First-principles data

crystal, symmetry, system, theory, result, expt.
Na2AlBZrO6, R3m, -, PBE0@PBE, theoretical minimum direct band gap 5.382 eV, -
Y3Sc2InN6, Cm, -1% biaxial strain in the (001) plane, PBEsol, cell parameter a 14.31 Å; unit-cell edge length b 3.304 Å; lattice constant c 6.694 Å; mass per unit volume 5.992 g/cm^3; average nearest-neighbor distance ⟨dNN⟩ 2.266 Å; shortest In–neighbor distance in the first coordination shell 2.267 Å, -
gallium(III) nitride, -, +0.75% biaxial strain in the (0001) plane, r²SCAN+D3(BJ)-ATM, electron effective mass m* 0.18 m_0, "unstrained GaN (P63mc): electron mass = 0.22 m_e (300 K, experimental literature value)"
Co3Ni2Si10, R-3m, -3% uniaxial strain along [1-100], GFN1-xTB (tight binding), average volume per atom 14.0 A^3/atom, -
chromium monoxide, P42/mmc, -1.6% biaxial strain in the (001) plane, PBEsol, electron effective mass m* 0.54 m_0, -
NbW4, C2/m, -, PBEsol, average volume per atom 16.0 A^3/atom, -
CsCl-type MnAu, -, -, r2SCAN, total magnetic moment per atom 0.00 μB per atom, -
NaP2BiSe6, P21, -, PBE, shortest Bi–neighbor distance in the first coordination shell 2.877 Å; longest Bi–neighbour distance in the first coordination sphere 3.192 Å, -
strontium titanium oxide, P4mm, -, PBEsol, average electronic part of the relative permittivity 6.260, "SrTiO3 (perovskite, Pm-3m): electronic permittivity = 5.2"
palladium, -, at 7.5 GPa, PBE+SOC, theoretical band-gap energy 0.00 eV, "Pd (Fm-3m) at ambient pressure: band gap = 0 eV (a metal, no gap)"
RuGe, Pm-3m, -, PET-OMAD-S (machine-learned potential), average volume per atom 13.5 A^3/atom, -
Sc2InGaO6, Cm, +0.75% uniaxial strain along [010], MACE-MPA-0 (machine-learned potential), average volume per atom 12.6 A^3/atom, -